1. Au$_3$NiSn$_4$ (P$\bar{3}$m1, no. 164): MACE-MPA-0 (machine-learned potential) bulk modulus K 79 GPa
2. RhAuSn$_2$ (P$\bar{3}$m1, no. 164): PET-OMat-S (machine-learned potential) atomic volume 21 Å3/atom
3. ordered MoS$_{1.25}$Se$_{0.75}$ (P3m1, no. 156), ε$_{biax}$ = -2.4% in the (0001) plane: optB88-vdW electron effective mass m* 0.64 m0
4. Co$_3$Ni$_4$Ge$_4$ (P3m1, no. 156): LDA density of states within about 0.4 eV of the Fermi energy 0.840 states/eV per atom
5. MnFeCo$_2$Ni$_4$ (Pmm2, no. 25), ε$_{biax}$ = +1% in the (010) plane: PBE atomic volume 11 Å3/atom
6. ZnO (P42/mmc): rigid-ion Morse (force field) atomic volume 12 Å3/atom; vs observed: ZnO (P63mc): volume = 11.90 Å³/atom (293 K, diffraction)
7. ordered Mg$_{0.25}$Cd$_{0.75}$S$_{0.5}$Se$_{0.5}$ (Amm2, no. 38), ε$_{biax}$ = -2.4% in the (010) plane: PBEsol electron effective mass m* 0.12 m0
8. GaSc2In2N5 (R3m): PET-OMAD-S+D3(BJ) (machine-learned potential) second-order elastic constant C$_{44}$ 90.80 GPa, Poisson's ratio ν$_H$ in the Hill approximation 0.285, longitudinal sound velocity v$_l$ (polycrystalline) 7.028 km s⁻¹, polycrystalline transverse sound velocity 3.853 km s⁻¹, elastic-constant Debye temperature T$_D$ 573.3 K
9. Al2NP (P3m1): PET-OMAD-S (machine-learned potential) atomic volume 15 Å3/atom
10. InGa$_2$N$_3$ (P6$_3$mc, no. 186): r²SCAN theoretical band-gap energy 0.9 eV
11. BaTiO3 (Amm2), -2% biaxial strain in the (100) plane: rigid-ion Morse (force field) (remark: doubtful) E$_{strain}$ 7.108 meV per atom, mean in-plane stress (negative in compression) -4.600 GPa
12. Ag$_9$InSnBi (Amm2, no. 38), ε_[100] = +0.75%, uniaxial: MACE-MPA-0 (machine-learned potential) E$_{strain}$ 0.097 meV per atom, uniaxial stress σ (positive in tension) 0.211 GPa
13. Ni2In-type Fe$_2$Ge: MACE-MPA-0 (machine-learned potential) formation energy per atom 0.0 eV per atom
14. SrSn$_2$Si$_2$ (P$\bar{3}$m1, no. 164), uniaxial ε_[0001] = +2.25%, ε$_⊥$ = 0: PBE E$_{strain}$ 2.129 meV per atom, uniaxial stress σ (positive in tension) 1.165 GPa
15. 8H-ZnS (P6$_3$mc, no. 186), ε$_{biax}$ = +0.5% in the (10$\bar{1}$0) plane: PET-MAD-S 1.6 (machine-learned potential) E$_{strain}$ 0.455 meV per atom, mean in-plane stress (negative in compression) 0.704 GPa
16. B2 CsCl, ε$_{biax}$ = +0.75% in the (111) plane: PBEsol E$_{strain}$ 0.287 meV per atom, mean in-plane stress (negative in compression) 0.241 GPa